DFT results

crystal, space group, case, experimental value, functional, mean atomic volume [Å3/atom]
GePb3C3Sn, Pm, +1% biaxial strain in the (100) plane, -, DFT (PBE), 22
MnFe2, Fmmm, -, -, AM05, 11
chalcopyrite CuInSe2, I-42d, -, volume 24.29 Å³/atom (diffraction), SevenNet-l3i5 (machine-learned potential), 25
La2TeO6, R-3, -, -, DFT (PBEsol), 14
Nb3Sn, Pm-3m, -, Nb3Sn (Pm-3n): volume 18.33 Å³/atom (diffraction), DFT (r2SCAN), 19
Cd2LaTaN4, I-4m2, at 6 GPa, -, DFT (PBEsol), 13
ordered Si0.5Ge0.5, P-3m1, -, -, PET-OMat-S (machine-learned potential), 22
rhombohedral perovskite LaCrO3, -, -, volume 11.79 Å³/atom (diffraction), DFT (PBE), 12